{"formula": "SrGa2Se4", "sg": "Cccm, #66", "xc": "HSE06+D3", "atomic volume [Å3/atom]": 25.4}
{"formula": "Pb2TeO5", "sg": "C2/c", "xc": "r²SCAN+rVV10", "atomic volume [Å3/atom]": 14.6, "observed": "volume = 14.66 Å³/atom (diffraction)"}
{"formula": "Ca2IrH5", "sg": "I4mm, #107", "xc": "r2SCAN", "atomic volume [Å3/atom]": 11.8}
{"formula": "Os2P", "sg": "Fm-3m", "xc": "PBE", "atomic volume [Å3/atom]": 14.5}
{"formula": "Tl7Sm6InSe14", "sg": "R-3", "xc": "r²SCAN+rVV10", "atomic volume [Å3/atom]": 29.4}
{"formula": "CsLiO", "sg": "Cmce, #64", "xc": "optB86b-vdW", "atomic volume [Å3/atom]": 19.6}
{"formula": "MgGa2S4", "sg": "I-4, #82", "xc": "r2SCAN", "atomic volume [Å3/atom]": 22.2, "observed": "MgGa2S4 (C2/c): volume = 20.81 Å³/atom (diffraction)"}
{"formula": "Eu2BN2Cl", "sg": "R-3m, #166", "xc": "r2SCAN", "atomic volume [Å3/atom]": 19.7}
{"formula": "HfSeS", "sg": "F-43m, #216", "xc": "r²SCAN+rVV10", "atomic volume [Å3/atom]": 24.1}
{"formula": "ReFe4Ir", "sg": "Cmmm", "xc": "r2SCAN", "atomic volume [Å3/atom]": 12.6}
{"formula": "Li2BaSiSe4", "sg": "I-42m, #121", "xc": "r2SCAN", "atomic volume [Å3/atom]": 25.3}
{"formula": "Hf4OS", "sg": "P63/mmc, #194", "xc": "r2SCAN", "atomic volume [Å3/atom]": 17.3}
{"formula": "BaPdPb", "sg": "Pnma, #62", "xc": "r2SCAN", "atomic volume [Å3/atom]": 28.2}
{"formula": "Ti3As2S6", "sg": "R-3m, #166", "xc": "r²SCAN+rVV10", "atomic volume [Å3/atom]": 20.1}
{"formula": "Er2Pt", "sg": "Pnma, #62", "xc": "r2SCAN", "atomic volume [Å3/atom]": 23.9, "observed": "volume = 23.92 Å³/atom (diffraction)"}
{"formula": "TlCu3Se2", "sg": "C2/m, #12", "xc": "r2SCAN", "atomic volume [Å3/atom]": 19.7}